Calculations on LiHgVO4 (Cmcm) with r2SCAN yield a formation energy of -1.91 eV/atom.
With r2SCAN, we obtain for ZrF4 (I4/mmm) a formation energy of -3.92 eV/atom. When ZrF4 (monoclinic, C2/c) is measured, the formation enthalpy is -1911.3 kJ/mol (298 K).
Calculations on CoPt4SnSe12 (C2/m) with r2SCAN yield a formation energy of -0.42 eV/atom.
Calculations on Li3CuSbO5 (P-1) with PBEsol yield a formation energy of -1.59 eV/atom.
With r2SCAN, we obtain for BaCu3O4 (Cmmm) a formation energy of -1.31 eV/atom.
With PBE, we obtain for Pb2InBr5 (I4/mcm) a formation energy of -0.85 eV/atom.
Calculations on orthorhombic LaFeO3 with PBE+U yield a formation energy of -2.76 eV/atom. Experiment gives LaFeO3 (Pnma) a formation enthalpy of -1351 kJ/mol (compiled experimental thermochemistry).
Calculations on BaBeO2 (I-42d) with HSE06 yield a formation energy of -2.54 eV/atom.
With r2SCAN, we obtain for Na3YbF6 (R-3) a formation energy of -3.40 eV/atom.
With r2SCAN, we obtain for TiCuSn (P6_3/mmc) a formation energy of -0.22 eV/atom.
Calculations on InSb2S4Cl (C2/m) with r²SCAN+rVV10 yield a formation energy of -0.62 eV/atom.
Calculations on Ag3VO4 (C2/c) with r²SCAN+rVV10 yield a formation energy of -1.27 eV/atom.